According to HSE06@PBE, Cd4 S2 Se1 Te1 (Amm2) has a theoretical smallest direct gap of 1.060 eV.

According to DFT (LDA), NaCl-type magnesium telluride (uniaxially strained by +1% along [001]) has a volume of 25.1 Å³/atom. Experimentally, unstrained MgTe (P63mc) has a volume of 32.42 Å³/atom (diffraction).

According to DFT-PBEsol, RbAuF4 (P4/mmm) has a volume of 19.5 Å³/atom. Experiment gives RbAuF4 (I4/mcm) a volume of 18.86 Å³/atom (diffraction).

At the r²SCAN-L level, In1 Nb1 S3 (P2₁/m) ((100)-plane biaxial strain: +1%, cell clamped out of plane) shows a density of states within about 0.2 eV of the Fermi level of 0.206 states/eV per atom.

At the WC level, LiMnC2O6 (R-3) (remark: doubtful: it includes the strain energy of another functional's geometry) shows a formation energy of -1.58 eV/atom.

According to DFT-HSE06, CsKIn2F6 (R3) has a theoretical smallest direct gap of 4.373 eV.

At the DFT-r2SCAN level, Au5 Cd1 (P-62m) (constrained to the Au₅Zn lattice) shows a density of states within about 0.2 eV of the Fermi level of 0.258 states/eV per atom.

At the DFT (LDA) level, O6 Si1 Sn1 Zn2 (R3) (constrained to the Zn₂SnGeO₆ lattice) (remark: doubtful) shows a hole mass (harmonic mean over directions) of 2.549 m_e.

At the rVV10 level, a sheet of NbS2 (+2% uniaxial strain in its plane, at right angles to a shortest lattice vector) shows a work function of 5.48 eV.

At the HSE06+D3 level, Ge2 H2 S3 (R-3) (under 4.5 GPa pressure) shows a volume of 17.3 Å³/atom.

According to DFT-HSE06, Co1 Ga1 Ni2 (P4/mmm) (-2% equibiaxial strain in (001)) has a lowest optical phonon at the zone centre (negative if imaginary) of 174.0 cm⁻¹.

According to WC, Al1 Cd2 (Immm) has a bulk modulus of 71 GPa.

At the DFT-PBEsol level, CdS (cadmium sulfide) (P3m1) shows a formation energy of -0.64 eV/atom. Experimentally, CdS (P63mc) has a formation enthalpy of -161.92 kJ/mol, or -0.83909 eV/atom (298 K).

At the DFT-r2SCAN level, F6 Li1 Pt1 Rb1 (P-31c) shows a density of 4.498 g/cm³, a mean distance to the nearest neighbour of 2.050 Å, a lattice constant a of 5.246 Å and a lattice constant c of 12.44 Å.

According to DFT-HSE06, titanium dioxide(B) (C2/m) (sheared by +2.25% between the [001] and [010] axes) has a mean distance to the nearest neighbour of 1.843 Å, a shortest distance from Ti to its first shell of neighbours of 1.753 Å and a longest distance from Ti to its first shell of neighbours of 2.119 Å.

According to GW (G0W0@HSE06), InNbO₄ (indium niobate) (P2/c) has an onset of strong absorption (10 per μm) of 5.607 eV, a reflectance at 589 nm of 12.82 %, a refractive index at 589 nm of 2.116, an extinction coefficient at 589 nm of 0.000, a refractive index at 193 nm of 3.126 and an extinction coefficient at 193 nm of 1.157.